First-principles data

DFT (PBE) predicts that the GeSiO₄(010) surface in P2₁/c (slab thickness = 8.7 Å) has a valence band maximum below the vacuum level of 8.37 eV.

DFT (PBEsol) predicts that HfSi₃O₈ in C2 (remark: doubtful) has a unit cell dimension a of 7.523 Å, a lattice parameter b of 7.592 Å and a lattice constant c of 7.531 Å.

DFT (PBEsol) predicts that the antifluorite Mg₂Sn(110) surface in Fm3̄m (slab thickness = 9.5 Å) has a mean nearest-neighbor separation of 2.881 Å, an extent of the slab's atomic coordinates along the surface normal of 7.379 Å and a separation of the closest pair of atoms of 2.850 Å.

Measurements on SiC (F-43m) find a longitudinal speed of sound of 11.2 km/s (cubic) and a Debye temperature of 1200 K (3C, quoted as acoustic-phonon Debye temperature, approximate). Measurements on SiC (phase not stated) find a transverse speed of sound of 7.54 km/s (ceramic, armour-grade tile, density 3.152 g/cm3, ultrasonic). MACE-MPA-0 (machine-learned potential) predicts that beta-SiC has a polycrystalline longitudinal sound velocity of 11.66 km s⁻¹, a polycrystalline shear wave velocity of 7.099 km s⁻¹ and a Debye temperature (elastic) of 1064 K.

PET-OMAD-S (machine-learned potential) predicts that Si on the P site (SiP) (site 1 of 2) in Pb₂Ti₂P₃F₃ in P2/m (1/9 substitution) has a substitution energy of 1.25 eV.

DFT (PBEsol) gives CoNiCu₂ intermetallic in Pmmm a formation energy per atom of 0.13 eV/atom.

PBE+D3(BJ) predicts that tin zinc oxide (Sn₃ZnO₄) in Pmm2 has a mean atomic volume of 17.4 A^3/atom.

DFT-LDA predicts that barium zirconium ruthenium oxide (Ba₂ZrRuO₆) in P4/mmm has a computed energy band gap of 0.00 eV.

PET-OMat-S (machine-learned potential) gives a (110)-oriented surface of hafnium niobium carbide (Hf₄NbC₅) in I4/mmm (slab thickness = 4.6 Å) a specific surface energy of 1.68 J m⁻².

DFT (PBEsol) predicts that a (100)-oriented surface of MoFeGa intermetallic in I4mm (slab thickness = 4.3 Å) (remark: doubtful) has a mean nearest-neighbor separation of 2.371 Å, an extent of the slab's atomic coordinates along the surface normal of 3.482 Å and a separation of the closest pair of atoms of 2.171 Å.

DFT (PBE) predicts that tantalum niobium oxide (TaNbO₃) in Cm (remark: doubtful: it includes the strain energy of another functional's geometry) has a formation energy per atom of -2.22 eV/atom.

PBE+D3(BJ) predicts that a sheet of VSn2S3Se3 in Cm (2 layers) has a mean nearest-neighbor separation of 2.496 Å, a vertical height h between the lowest and highest atoms of 9.012 Å and a mean spacing of neighbouring layers of 5.833 Å.

r2SCAN meta-GGA gives a (110)-oriented surface of strontium tin phosphide (SrSnP) in P4/nmm (slab thickness = 9.2 Å) an electronic density of states near the Fermi level (within about 0.2 eV) of 0.220 states/eV per atom.

rev-vdW-DF2 gives GaAl5Sb6 in P3m1 a computed maximum gap around the Fermi energy of 0.656 eV and a computed gap between the highest occupied and lowest unoccupied levels of 0.656 eV.

HSE06 hybrid DFT gives In on the Pb site (InPb) in tetragonal PbTiO₃ in P4mm (25% In doping) a computed gap between the highest occupied and lowest unoccupied levels of 1.136 eV, a total magnetic moment per cell of 0.999 Bohr magnetons and a maximum spin magnetic moment on a single atom of 0.460 Bohr magnetons.

MACE-MPA-0 (machine-learned potential) gives Br on the S site (BrS) (site 1 of 4) in Zr₃PtS₄Te₄ in Pm (1/8 substitution) (remark: doubtful: it includes the strain energy of another functional's geometry) a substitution energy of -0.35 eV.

DFT (PBE) gives In on the Cd site (InCd) (site 3 of 6) in Cd₆S₅Se in P3m1 (1/18 substitution) a unit cell dimension a of 4.241 Å, a lattice constant c of 20.80 Å, an average nearest-neighbor distance at the 4-coordinate dopant site of 2.623 Å and a relative change in mean atomic volume of 1.083 %.

PET-OMat-S (machine-learned potential) gives neutral antisite Sb on the Al sublattice (SbAl) in indium aluminum antimonide (InAl₂Sb₃) in I4̄m2 (vs. pure elements, 30 atoms/cell) a formation energy of 1.37 eV.

Measurements on bulk ZrO2 (monoclinic, P21/c) find a smallest direct gap of 5.3 eV (electron energy loss spectroscopy). DFT-LDA gives the rutile-type ZrO₂(100) surface (slab thickness = 9.7 Å) a computed Eg^dir of 3.955 eV.

DFT (PBE) predicts that Ga on the Zn site (GaZn) in magnesium zinc oxide (MgZnO₂) in R3̄m (in-plane biaxial strain of +1%, (0001) orientation (pseudocubic {111}), 1-in-7 substitution) has a unit cell dimension a of 3.072 Å, a lattice constant c of 14.86 Å, an average nearest-neighbor distance at the 6-coordinate dopant site of 2.110 Å and a relative change in mean atomic volume of 0.926 %.

DFT (PBEsol) gives a neutral C interstitial defect (Cᵢ) in tin platinum telluride (SnPtTe₄) in P2/m (24 atoms per supercell) an electronic density of states near the Fermi level (within about 0.4 eV) of 0.424 states/eV per atom.

PET-MAD-S 1.6 (machine-learned potential) gives InGa2P2As in Imm2 a shear modulus (VRH average) of 39.84 GPa, a Young's modulus (Voigt–Reuss–Hill average) of 100.2 GPa, a VRH Poisson's ratio of 0.257, a Vickers hardness HV from an empirical formula of 6.016 GPa, a polycrystalline longitudinal sound velocity of 5.069 km s⁻¹ and a polycrystalline shear wave velocity of 2.897 km s⁻¹.

r2SCAN meta-GGA predicts that a neutral missing Sb atom (VSb) in a sheet of Bi₄Sb₂Te₉ (30 atoms per supercell) (remark: doubtful: the cell, or its vacuum, may be too small for this result) has a computed maximum gap around the Fermi energy of 1.120 eV.

DFT (PBE) predicts that a neutral missing Cr atom (VCr) in Z phase (NbCrN) (24 atoms per supercell) has a largest host-atom relaxation distance of 0.046 Å.

DFT-LDA gives the C49 ZrSi₂(001) surface (slab thickness = 9.2 Å) (remark: doubtful: it includes the strain energy of another functional's geometry) a specific surface energy of 1.83 J m⁻².

Measurements on GaTe (C2/m) find a volume of 29.94 Å³/atom (diffraction). DFT (PBE) gives gallium telluride (GaTe) in I4/mcm a mean atomic volume of 28.7 A^3/atom.

DFT-LDA predicts that a sheet of rhombohedral GeSe in R3m (2 layers) has a cleaving energy of 0.86 J m⁻².

DFT-LDA predicts that a two-dimensional structure of rhombohedral SbI₃ in R3̄ (1-layer) has an EA of 3.95 eV.

DFT (PBEsol) gives Ba substituting for K in KPd2O3 in R-3m (1 in 8) a computed maximum gap around the Fermi energy of 0.307 eV and a computed gap between the highest occupied and lowest unoccupied levels of 0.000 eV.

PET-OMat-S (machine-learned potential) gives luzonite-type InGa3P4 in P-43m a bulk modulus B of 69 GPa.

As measured, Ti (P63/mmc) has a = 2.95 Å (α, 298 K) and a density of 4.5 g/cm³ (298 K). DFT (PBEsol) predicts that hcp Ti has a unit cell dimension a of 2.900 Å, a lattice constant c of 4.585 Å, a crystal density of 4.761 g/cm3, a mean nearest-neighbor separation of 2.839 Å and a separation of the closest pair of atoms of 2.839 Å.

DFT-LDA predicts that a film with its surfaces parallel to the (0001) planes of niobium silicide (NbSi₂) (ca. 13 Å thick) has a work function of 4.31 eV.